First-principles data

GeSi6C7 (space group R3m), on the lattice of SnSi6C7
functional: GFN1-xTB (tight binding)
computed E_g (direct): 2.941 eV

ScAuSTe (space group Pmm2)
functional: DFT (PBEsol)
volume per atom: 22.2 A^3/atom

Li2MgCd (space group P63/mmc)
functional: DFT (r2SCAN)
density of states within about 0.2 eV of the Fermi energy: 0.426 states/eV per atom

GdTiO3 (space group Pm-3m)
functional: DFT (PBEsol)
formation energy from the elements: -3.21 eV atom⁻¹

Cs6OBr4 (space group R-3c), (0001)-plane biaxial strain: +1.6%
functional: PET-OMAD-S (machine-learned potential)
E_strained − E_unstrained: 1.344 meV per atom
mean in-plane stress σ_∥ (positive = tensile): 0.312 GPa

bismuth lead tantalum oxide (BiPb2TaO6) (space group Pmm2)
functional: DFT (PBE)
electron effective mass m*: 0.54 m0

zinc-blende ZnSe (space group F-43m), +1% biaxial strain in the (001) plane
functional: Stillinger-Weber (force field)
E_strained − E_unstrained: 1.319 meV per atom
mean in-plane stress σ_∥ (positive = tensile): 0.937 GPa

NiVSbO6 (space group Cc)
functional: RPBE
remark: not the ground state
maximum local spin moment: 1.510 Bohr magnetons

strontium calcium iron oxide (SrCaFe2O6) (space group P4/mmm), (100)-plane biaxial strain: +3%
functional: DFT (PBE)
density of states within about 0.2 eV of the Fermi energy: 0.226 states/eV per atom
DOS spin polarization near E_F: -27.42 %
maximum local spin moment: 2.903 Bohr magnetons
mean in-plane stress σ_∥ (positive = tensile): 7.102 GPa

Li5MnCo4O10 (space group C2/m)
functional: DFT (r2SCAN)
maximum local spin moment: 3.660 Bohr magnetons

vanadium indium carbide (V2InC) (space group P63/mmc)
functional: DFT (r2SCAN)
density of states within about 0.2 eV of the Fermi energy: 0.630 states/eV per atom

LiPd4PBi2 (space group P4/mmm)
functional: DFT (PBEsol)
volume per atom: 23.2 A^3/atom

InGa2P2As (space group I-4m2)
functional: DFT (PBE)
electron effective mass m*: 0.04 m0

Al3As2Sb (space group P3m1)
functional: DFT (r2SCAN)
formation energy from the elements: -0.47 eV atom⁻¹

CrFe3O6 (space group R3)
functional: BLYP
net magnetic moment μ: 0.20 μB/atom

lithium tantalum niobium oxide (Li2TaNbO6) (space group P4/mmm)
functional: MACE-MPA-0+D3(BJ) (machine-learned potential)
wavenumber of the lowest-lying optical phonon at the Brillouin zone centre (negative if imaginary): -248.8 cm^-1

Hf2N2S (space group P63/mmc)
functional: PET-OMAD-S (machine-learned potential)
volume per atom: 13.9 A^3/atom

strontium lead niobium oxide (SrPbNb2O6) (space group P4/mmm)
functional: DFT (PBE)
volumetric mass density: 7.091 g cm⁻³
average nearest-neighbor distance: 2.197 Å
unit-cell parameter a: 4.066 Å
lattice parameter c: 8.166 Å
average Nb-site bond length (6 nearest neighbors): 2.036 Å

SiGe (space group P63/mmc), uniaxial strain ∥ [11-20]: +2.4%
functional: PET-OMat-S (machine-learned potential)
wavenumber of the lowest-lying optical phonon at the Brillouin zone centre (negative if imaginary): 63.78 cm^-1

Nb2CN (space group P3m1)
functional: PET-OMAD-S (machine-learned potential)
remark: doubtful: it relaxed to a cell whose proportions differ from the given one's by over 8%
formation energy from the elements: -0.44 eV atom⁻¹

SiO2 (space group C2/c), uniaxial strain ∥ [001]: -3%
functional: DFT (PBE)
volume per atom: 15.1 A^3/atom
lab value: unstrained SiO2 (C2/c): volume 17.22 Å³/atom (diffraction)

CdGe2HfO5 (space group P3m1)
functional: rVV10
formation energy from the elements: -1.69 eV atom⁻¹

Ga6PAs5 (space group Cm)
functional: DFT (PBE)
unit-cell parameter a: 6.987 Å
length of lattice vector b: 12.10 Å
lattice parameter c: 6.987 Å
volumetric mass density: 4.912 g cm⁻³
average nearest-neighbor distance: 2.445 Å
β (conventional cell): 109.4 degrees

zinc-blende NbN
functional: DFT (PBE)
volume per atom: 13.5 A^3/atom
lab value: NbN (Fm-3m): volume 10.50 Å³/atom (diffraction)